r2SCAN gives Co1 O1 Pd1 S1 (R3m, #160) a mean Fermi velocity of 4.058 10⁵ m/s.

WC predicts that Si2 W1 (Fm-3m, #225) (remark: doubtful) has a mean Fermi velocity of 4.762 10⁵ m/s.

WC gives ZrN (P63/mmc) (-1.5% biaxial strain in the (11-20) plane) (remark: doubtful) a mean Fermi velocity of 4.796 10⁵ m/s.

PBE gives CdSe (Fm-3m) a mean Fermi velocity of 4.080 10⁵ m/s.

PBE predicts that SrCuOS (Pmmm) has a mean Fermi velocity of 5.130 10⁵ m/s.

PBEsol gives Au1 Pd1 (R-3m, #166) (+2.4% uniaxial strain along [1-100], other dimensions held) a mean Fermi velocity of 4.895 10⁵ m/s, an energy relative to the unstrained cell of 6.610 meV/atom and a uniaxial stress, positive in tension of 5.465 GPa.

PW91+SOC predicts that α-Zr (P63/mmc) (+3% biaxial strain in the (10-10) plane) (remark: doubtful) has a mean Fermi velocity of 2.817 10⁵ m/s.

PBEsol predicts that Ag1 Cu1 Pd1 Sb1 (P3m1, #156) (remark: doubtful) has a mean Fermi velocity of 7.232 10⁵ m/s.

PBE predicts that Bi1 Hg1 Mg1 (F-43m, #216) (remark: doubtful) has a mean Fermi velocity of 7.842 10⁵ m/s.

PBEsol predicts that rocksalt CrN (Fm-3m, #225) (remark: not the ground state) has a mean Fermi velocity of 2.507 10⁵ m/s, a spin polarisation near the Fermi level of 55.55 % and a largest spin moment on one atom of 1.830 μB. Measurements on it find an ordered moment of 2.4 μB (for Cr, in the orthorhombic phase below the Néel point, by neutron diffraction).

LDA gives Ag2CuAl (P3m1) (at 5 GPa) (remark: doubtful) a mean Fermi velocity of 9.471 10⁵ m/s.

PBE gives L12 PtFe3 (Pm-3m) (remark: doubtful) a mean Fermi velocity of 2.930 10⁵ m/s.